Computed values

[DFT (PBEsol)] Ag₂SiTeO₆ (space group R3, no. 146): calculated E_g = 0.51 eV
[revM11] ordered BaSe₀.₂₅Te₀.₇₅ (space group Cmmm, no. 65), ε_biax = +0.8% in the (001) plane: calculated E_g = 6.74 eV
[MS-B86bl] SrCd₂Ge₂ (space group I4/mmm, no. 139): calculated E_g = 0.00 eV
[GW (G₀W₀@r2SCAN)] Hg3MgSeTe3 (space group Pmm2): calculated E_g = 0.47 eV
[WC] Sr₃PtO₄ (space group I4/mmm, no. 139), in the unit cell of Ba₃PtO₄: calculated E_g = 1.65 eV
[DD-r2SCANH] Be₂Cd₃Se₅ (space group R3m, no. 160), in the unit cell of Be₂Zn₃Se₅: calculated E_g = 2.75 eV
[HSE06 hybrid DFT] Zr₄Si₂CN (space group P3̄m1, no. 164), ε_biax = -1.5% in the (0001) plane: calculated E_g = 0.00 eV
[HSE06 hybrid DFT] PbSc₂HfO₆ (space group R3, no. 146): calculated E_g = 4.30 eV
[HSE06 hybrid DFT] BeCdPo₂ (space group Pmn2₁, no. 31): calculated E_g = 0.85 eV
[HISS] Zn₂SnTe₂Se₂ (space group P2, no. 3), under 4 GPa (remark: doubtful: the k-points may have missed a band edge, or a crossing of bands): calculated E_g = 0.87 eV
[HSE06 hybrid DFT] ordered Ba₀.₅Sr₀.₅MoO₄ (space group Pm, no. 6): calculated E_g = 5.65 eV; vs expt.: Ba0.5Sr0.5MoO4 (alloy, I41/a): band gap 4.71 eV (nanostructure, UV-visible absorption)
[DFT (PBEsol)] SrAg₂Te₂ (space group P3̄m1, no. 164), in the unit cell of CaAg₂Te₂: calculated E_g = 0.95 eV
[DD-r2SCANH] wurtzite beryllium telluride, under 1 GPa: calculated E_g = 3.19 eV; vs expt.: BeTe (zincblende, F-43m) at ambient pressure: band gap 2.7 eV
[HISS+SOC] GaAlAsBi (space group R3m), on the lattice of GaAlAsSb (remark: doubtful: the k-points may have missed a band edge, or a crossing of bands): calculated E_g = 0.39 eV
[DD-PBE0] NaGaIn₂Br₆ (space group R3̄, no. 148), in the unit cell of NaGaIn₂Cl₆: calculated E_g = 2.62 eV
[N12-SX] ordered Ti₀.₂₅Hf₀.₇₅ (space group P4/mmm, no. 123): calculated E_g = 0.00 eV